Computed values

Compound & Symmetry & Case & Functional & Remark & Result & observed \\
\hline
K$_{2}$GeBr$_{4}$ & C2/m & (001) plane strained biaxially by +1%, remaining dimensions unchanged & DFT (PBEsol) & - & frequency of the lowest Γ-point optical mode (negative values denote imaginary frequencies) -36.62 cm⁻¹; mean electronic dielectric constant ε$_{∞}$ 4.028; orientationally averaged refractive index in the long-wavelength limit 2.007 & - \\
PdCu & P$\bar{6}$m2 & - & DFT (r2SCAN) & - & volume per atom 13.4 Å³ per atom & PdCu (Pm-3m): volume = 13.34 Å³/atom (diffraction) \\
yavapaiite-type BaSnP$_{2}$O$_{8}$ & - & - & DFT (PBEsol) & - & volume per atom 14.1 Å³ per atom & volume = 14.13 Å³/atom (293 K, diffraction) \\
Y2Ni2Si & Immm & on the lattice of Sc2Ni2Si & vdW-DF2 & - & near-Fermi-level density of states (DOS, window half-width ≈ 0.2 eV) 0.604 states/eV per atom & - \\
NaLi2AgI4 & I-42m & - & DFT (PBEsol) & - & Debye temperature (elastic) 98.51 K & - \\
InAl$_{3}$N$_{4}$ & P3m1 & same cell size and shape as GaAl$_{3}$N$_{4}$ & DSH & - & calculated E$_{g}$ (direct) 3.444 eV & - \\
NbCu5 & F-43m & at 6 GPa & r2SCAN+rVV10 & - & calculated electronic band gap 0.00 eV & - \\
Pt3O8 & R-3 & - & DFT-LDA & - & near-Fermi-level density of states (DOS, window half-width ≈ 0.4 eV) 0.644 states/eV per atom & - \\
LaYGeSe & R3m & - & PET-MAD-S 1.6 (machine-learned potential) & - & compression modulus 58 GPa & - \\
Y2PdAg & Fm-3m & - & DFT-LDA & - & volume per atom 21.1 Å³ per atom & - \\
Al3InAsBi3 & Pmm2 & - & DFT (r2SCAN) & - & crystal density 5.982 g/cc; mean nearest-neighbor separation 2.632 angstrom; cell parameter a 4.461 angstrom; b 8.865 angstrom; unit cell dimension c 6.301 angstrom; average distance from Al to its 4 nearest neighbors 2.707 angstrom & - \\
Al$_{3}$NP$_{2}$ & Imm2 & - & WC & doubtful: the gap is so narrow that the bands may be inverted & average electron effective mass 0.34 m_e & - \\